First-principles data

monoclinic BaGeO3 (C2/c, monoclinic) by HSE06 hybrid DFT → computed least direct gap 5.28 eV, computed band gap with spin-orbit coupling 5.16 eV
hexagonal K3Si(NO3)F6 (P6_3/mmc, hexagonal) by r2SCAN meta-GGA → computed least direct gap 4.07 eV
monoclinic La2CrVS6 (P2_1/c, monoclinic) by HSE06 hybrid DFT → computed least direct gap 1.77 eV
C2H3KN10O3 (P21/c) by HSE06 hybrid DFT → computed least direct gap 4.38 eV, computed band gap with spin-orbit coupling 4.31 eV
BaPuO4(OH)·H2O (P-1) by HSE06 hybrid DFT → computed least direct gap 3.60 eV
rhombohedral Rb3Ho3HfS8 (R-3m, rhombohedral) by HSE06 hybrid DFT (remark: 4f levels left out) → computed least direct gap 2.85 eV, computed band gap with spin-orbit coupling 2.78 eV, computed least direct gap with spin-orbit coupling 2.78 eV
CaAuP (Pnma) by HSE06 hybrid DFT → computed least direct gap 1.25 eV, computed band gap with spin-orbit coupling 1.13 eV, computed least direct gap with spin-orbit coupling 1.18 eV
monoclinic Na3CuSnSe4 (P2_1/c, monoclinic) by HSE06 hybrid DFT → computed least direct gap 1.77 eV, computed band gap with spin-orbit coupling 1.73 eV, computed least direct gap with spin-orbit coupling 1.73 eV [experiment: Na3CuSnSe4 (phase not stated): band gap = 2.07 eV (single crystal)]
Rb2CeBr6 (P21/c) by r²SCAN+rVV10 → computed least direct gap 1.54 eV
trigonal Ti2SnO6 (P-31m, trigonal) by HSE06 hybrid DFT → computed least direct gap 3.97 eV, computed band gap with spin-orbit coupling 3.47 eV, computed least direct gap with spin-orbit coupling 3.97 eV
orthorhombic C5H9N2O8Tm (C222_1, orthorhombic) by HSE06 hybrid DFT (remark: 4f levels left out) → computed least direct gap 6.39 eV
monoclinic C18H13BrN2O2 (Pc, monoclinic) by HSE06 hybrid DFT → computed least direct gap 2.76 eV, computed band gap with spin-orbit coupling 2.66 eV
KTe2F9 (P-1) by HSE06 hybrid DFT → computed least direct gap 6.18 eV, computed band gap with spin-orbit coupling 6.06 eV, computed least direct gap with spin-orbit coupling 6.08 eV
monoclinic Am(IO3)3 (P2_1/c, monoclinic) by HSE06 hybrid DFT → computed least direct gap 3.46 eV
orthorhombic K3GdGe3O8(OH)2 (Pnma, orthorhombic) by HSE06 hybrid DFT → computed least direct gap 5.51 eV
In5Cl9 (R-3c) by HSE06 hybrid DFT → computed least direct gap 3.71 eV, computed band gap with spin-orbit coupling 3.67 eV
LiGaCr4Se8 (F-43m) by r2SCAN meta-GGA → computed least direct gap 0.44 eV
CoTe2O5 (Pbcn) by HSE06 hybrid DFT → computed least direct gap 3.15 eV, computed band gap with spin-orbit coupling 3.10 eV
monoclinic Cu2MnCl6 (P2_1/c, monoclinic) by HSE06 hybrid DFT → computed least direct gap 1.62 eV
monoclinic Sr3MoO6 (P2_1/c, monoclinic) by r2SCAN meta-GGA → computed least direct gap 2.87 eV
KNF5 (C2/m) by r²SCAN+rVV10 → computed least direct gap 2.53 eV
orthorhombic Mg2TcO4 (Imm2, orthorhombic) by HSE06 hybrid DFT → computed least direct gap 3.24 eV
tetragonal Cu2CoBr4 (I-42m, tetragonal) by HSE06 hybrid DFT → computed least direct gap 2.83 eV
trigonal La6Al2SiSe14 (P3, trigonal) by r²SCAN+rVV10 → computed least direct gap 2.22 eV
cubic K6NiBr8 (Fm-3m, cubic) by HSE06 hybrid DFT → computed least direct gap 4.18 eV
orthorhombic Cu2CdGeSe2S2 (Fmm2, orthorhombic) by HSE06 hybrid DFT → computed least direct gap 1.22 eV, computed band gap with spin-orbit coupling 1.20 eV
monoclinic C5H7N5O2S (P2_1/c, monoclinic) by HSE06 hybrid DFT → computed least direct gap 4.15 eV, computed band gap with spin-orbit coupling 4.13 eV
hexagonal Ba(NO2)2·H2O (P6_5, hexagonal) by r2SCAN meta-GGA → computed least direct gap 2.85 eV
triclinic C17H16N2O3 (P-1, triclinic) by HSE06 hybrid DFT → computed least direct gap 1.99 eV, computed band gap with spin-orbit coupling 1.99 eV
monoclinic Al2PuCmO6 (Cm, monoclinic) by HSE06 hybrid DFT → computed least direct gap 3.12 eV
orthorhombic K2Be3SiAs4 (C222, orthorhombic) by r2SCAN meta-GGA → computed least direct gap 1.23 eV
orthorhombic TiO2 (Pbcn, orthorhombic) by HSE06 hybrid DFT → computed least direct gap 3.70 eV, computed band gap with spin-orbit coupling 3.70 eV [experiment: TiO2 (anatase, I41/amd): smallest direct gap = 3.98 eV (experiment quoted from earlier work); TiO2 (phase not stated): band gap = 3.0 eV (bulk)]